DFT (r2SCAN) predicts that monoclinic AlInGa₄P₄As₂ [Cm] (remark: doubtful) has an effective mass of electrons of 0.30 mₑ.
PBEsol+D3(BJ) predicts that Cs2ClBr [P4/mmm] (+3% biaxial strain in the (001) plane) has an atomic volume of 35 Å³/atom.
DFT (LDA) predicts that orthorhombic MgZrO₃ [Amm2] has a lowest optical phonon frequency at Γ (imaginary shown as negative) of -155.3 cm⁻¹.
DFT (PBEsol) predicts that tetragonal TiNbN₂ [I4₁/amd] has a formation energy from the elements of -1.6 eV atom⁻¹.
DFT (PBEsol) predicts that beta-Lu₂Si₂O₇ (+1% biaxial strain parallel to (010)) has a length of lattice vector a of 6.813 Å, a b-axis length of 8.743 Å, a length of lattice vector c of 4.788 Å, a calculated density of 6.169 g cm⁻³, an average nearest-neighbor distance of 1.742 Å and a shortest center-to-vertex distance in the Si coordination polyhedron of 1.637 Å. As measured, Lu2Si2O7 (C2/m) has a = 6.762, b = 8.835, c = 4.711 Å (293 K, X-ray diffraction, on the paper's own axes). As measured, unstrained Lu2Si2O7 (thortveitite type, monoclinic, C2/m) has a density of 6.23 g/cm³.
DFT (PBEsol) predicts that monoclinic ScRh₃Co₃P₄ [Pm] (uniaxial [010] strain of -3.6%, laterally clamped) has an average nearest-neighbor distance of 2.262 Å, a shortest center-to-vertex distance in the Co coordination polyhedron of 2.161 Å and a maximum first-shell Co–neighbour separation r_max of 2.778 Å.
DFT (PBEsol) predicts that tetragonal La₂ScInO₆ [P4/mmm] has a calculated density of 6.537 g cm⁻³, an average nearest-neighbor distance of 2.191 Å, a length of lattice vector a of 4.080 Å, a length of lattice vector c of 8.143 Å and an average of the 6 shortest interatomic distances from the In site of 2.052 Å.
PW91 gives monoclinic RhCuAl₂ [C2/m] an atomic volume of 14 Å³/atom.
DFT (r2SCAN) predicts that HfSnO4 [I41/a] (at 8 GPa) has a ΔV/V0 of -3.608 %.
DFT (r2SCAN) predicts that WMoN2 [P3m1] (-1% biaxial strain in the (0001) plane) has a theoretical band gap of 0.0 eV.
DFT (LDA) predicts that trigonal In₂AlSb₃ [P3m1] (uniaxial [112̄0] strain of +2%, laterally clamped) has an energy relative to the unstrained structure of 2.726 meV/atom and a longitudinal stress in uniaxial tension (+) or compression (−) of 1.664 GPa.
DFT (PBEsol) gives tetragonal BaMnSb₂ [I4/mmm] (at 1 gigapascals) a ΔV/V0 of -2.186 %.